Computed values

Crystal; Space group; Case; Theory; Remark; Result; measured
Nb₃Rh; Pm3̄n, #223; biaxially strained by +1.6% in the (001) plane; PBEsol; -; calculated VBM–CBM gap 0.00 eV; unstrained Nb3Rh (A15, Pm-3n): band gap 0 eV (a metal, no gap)
GeSe; -; sheet, -3% biaxial strain in its plane; PBE; -; wavenumber of the lowest-lying optical phonon at the Brillouin zone centre (negative if imaginary) 72.84 cm⁻¹; -
SnTe; P63/mmc; -; r2SCAN; -; hole conductivity effective mass (directional harmonic mean) 0.089 m₀; SnTe (Fm-3m): hole mass 0.07 m_e
RuSi; Fm3̄m, #225; -; PW91; -; calculated VBM–CBM gap 0.00 eV; RuSi (P213): band gap 0.31 eV (activated resistivity)
KCa₄AsO₃; P6̄m2, #187; biaxially strained by -2% in the (101̄0) plane; MACE-MPA-0 (machine-learned potential); -; "energy difference ΔE with respect to the unstrained lattice 3.354 meV atom⁻¹; avg. in-plane stress (+ = tension) -1.164 GPa"; -
WSO₆; P4mm, #99; -; PBEsol; without LO-TO splitting; maximum zone-center phonon frequency (no LO-TO splitting) 1227 cm⁻¹; -
Li3Ni3TeO8; R-3m; -; PBE; -; "mean density of states in a window of roughly ±0.4 eV centred on EF 0.223 states/eV per atom; spin polarization near EF 82.03 %; maximum site-projected spin moment 1.321 μB"; -
gamma-TiAl; P4/mmm, #123; -; PBE; -; "mean density of states in a window of roughly ±0.2 eV centred on EF 0.888 states/eV per atom; avg. Fermi velocity vF 3.714 10⁵ m/s; energy relative to the P6̄m2 phase -156.9 meV atom⁻¹"; -
Mg₄Ni₃; C2/m, #12; biaxially strained by -3% in the (001) plane; PBEsol; -; volume 15.5 Å³ per atom; -
Cd6S3Se2Te; Cm; -0.8% uniaxial strain along [010]; PBEsol; -; "energy difference ΔE with respect to the unstrained lattice 0.315 meV atom⁻¹; stress along the uniaxial loading direction (positive for tension) -0.369 GPa"; -
InBP₂; P3m1, #156; -; revPBE; -; volume 18.9 Å³ per atom; -
Na₄Cr₄PAs₃; Pmm2, #25; under uniaxial strain of +2.4% in the [001] direction; PBEsol; -; magnetic moment 0.73 μB/atom; -
RbScF₄; P4/mbm, #127; in the unit cell of RbAlF₄; PBE; without LO-TO splitting; maximum zone-center phonon frequency (no LO-TO splitting) 668 cm⁻¹; -
Ba₂ZrTiO₆; P4/mmm, #123; biaxially strained by -1% in the (110) plane; PET-MAD-S 1.6 (machine-learned potential); -; volume 13.6 Å³ per atom; -
GaAlO₃; Cm, #8; under uniaxial strain of +3% in the [001] direction; rev-vdW-DF2; -; hole conductivity effective mass (directional harmonic mean) 3.187 m₀; -
CuO; P42/mmc; +2% uniaxial strain along [110]; PET-MAD-S 1.6 (machine-learned potential); -; volume 10.7 Å³ per atom; unstrained CuO (C2/c): volume 9.85 Å³/atom (diffraction)
ordered Ga₀.₅In₀.₅Sb; C2/m, #12; -; r2SCAN; without LO-TO splitting; maximum zone-center phonon frequency (no LO-TO splitting) 138 cm⁻¹; -
PbGe₂SnTe₅; P3m1, #156; biaxially strained by +3% in the (0001) plane; PBE; -; mean density of states in a window of roughly ±0.2 eV centred on EF 0.479 states/eV per atom; -
InGaAl₂N₄; P4̄m2, #115; -; PET-OMat-S (machine-learned potential); without LO-TO splitting; maximum zone-center phonon frequency (no LO-TO splitting) 745 cm⁻¹; -
Ga2SiO5; Pnma; -; LDA; -; effective mass of electrons 0.34 m₀; -
Nb2S5; I4/mmm; at 6 GPa; r2SCAN; -; mean density of states in a window of roughly ±0.2 eV centred on EF 0.342 states/eV per atom; -
BC2N; P2221; +1% uniaxial strain along [001]; PBEsol; -; "maximum first-shell bond length around boron 1.585 angstrom; mean ε_trans -0.133 %"; -
Pb₂AlTaO₆; Fm3̄m, #225; in the unit cell of Ba₂AlTaO₆; PBEsol; -; "wavenumber of the lowest-lying optical phonon at the Brillouin zone centre (negative if imaginary) -50.82 cm⁻¹; mean electronic dielectric constant ε∞ 6.565; zero-frequency electronic refractive index (directional average) 2.562; ne − no 0.000"; -
ordered Sn₀.₇₅Si₀.₂₅O₂; Immm, #71; biaxially strained by +0.75% in the (001) plane; revPBE; -; hole conductivity effective mass (directional harmonic mean) 1.457 m₀; -
Sn₃MgO₄; Amm2, #38; biaxially strained by -0.8% in the (001) plane; PBE+D3(BJ); -; volume 17.1 Å³ per atom; -
monoclinic Nb₆C₅; -; biaxially strained by +2.4% in the (001) plane; LDA (VWN); -; calculated VBM–CBM gap 0.00 eV; unstrained Nb6C5 (phase not stated): band gap 0 eV (a metal, no gap)
BaSrHfZrO6; F-43m; -; optB88-vdW; -; calculated VBM–CBM gap 3.43 eV; -
SnMoSe4; P-6m2; +1.5% biaxial strain in the (0001) plane; r2SCAN; -; mean density of states in a window of roughly ±0.2 eV centred on EF 0.209 states/eV per atom; -
InSb₃Se₆; -; free-standing 2D crystal; PBEsol; -; "mean nearest-neighbour (NN) spacing 2.762 angstrom; thickness t measured between outermost atomic centres 6.761 angstrom; a-axis lattice constant 3.983 angstrom; lattice parameter b 6.910 angstrom; average first-shell bond length around the Se site 2.853 angstrom"; -
SrAl2Ge2; P-3m1; on the lattice of CaAl2Ge2; PBE; -; calculated VBM–CBM gap 0.00 eV; -
TiSe2O6; P21/c; +3% biaxial strain in the (100) plane; HSE03; -; calculated VBM–CBM gap 3.75 eV; -
In2GaAlP4; P-4m2; on the lattice of In2GaAlAs4; PET-OMat-S+D3(BJ) (machine-learned potential); -; bulk elastic modulus 41 GPa; -